Benchmark for C6H16N2O10Te2V2 (P-1)

Volume: calculated: r2SCAN+rVV10 9.83 Å³/atom | experiment: 10.21 Å³/atom (100 K, diffraction)